Simulation summary

With rev-vdW-DF2, we obtain for TiMo2ReS8 (P-6m2) a density of states within about 0.4 eV of the Fermi energy of 0.307 states/eV per atom.
Calculations on L12 NbZn3 with PET-OMat-S (machine-learned potential) yield a lowest ω_opt(Γ) (< 0 if imaginary) of 145.1 cm⁻¹.
Calculations on wurtzite BN (+2% [0001] uniaxial strain) with PET-MAD-S 1.6+D3(BJ) (machine-learned potential) yield a cell volume per atom of 6 A^3/atom. In the lab, unstrained BN (F-43m) shows a volume of 5.91 Å³/atom (diffraction).
Calculations on MnNi2Zn (Pmmm) (strained +3% in shear between [010] and [100]) with WC yield a density of states within about 0.2 eV of the Fermi energy of 0.449 states/eV per atom, a ⟨v_F⟩ of 4.435 10⁵ m/s, a spin polarisation near the Fermi level of 4.63 % and a maximum local spin moment of 3.330 μ_B.
Calculations on ordered Ge0.5Si0.5O2 (Cc) (fixed SnSiO4 cell) with mBJ (remark: doubtful) yield a hole conductivity effective mass (directional harmonic mean) of 4.726 m_0.
With r2SCAN, we obtain for KBiZrTiO6 (Cm) (remark: doubtful) a CBM effective mass of 2.20 m_0.
With PBE, we obtain for Hg2SnSe2Te (I4/mmm) a calculated VBM–CBM gap of 0.0 eV.
With WC, we obtain for a sheet of NbWZrS6 a work function of 6.0 eV.
With r2SCAN, we obtain for CuAlTi2O6 (R3) ((0001) biaxial strain, ε = -1.5%) (remark: doubtful) a mean clamped-ion dielectric constant of 8.469 and a zero-frequency electronic refractive index (directional average) of 2.910.
Calculations on Hf2S (P6_3/mmc) with PBE yield a cell volume per atom of 20 A^3/atom.
Calculations on ordered Al1.5Ga0.5O3 (R3) with MACE-MPA-0 (machine-learned potential) yield a cell volume per atom of 9 A^3/atom.
Calculations on CoNi2Cu2 (R-3m) with WC (remark: doubtful: it includes the strain energy of another functional's geometry) yield a formation energy from the elements of 0.0 eV per atom.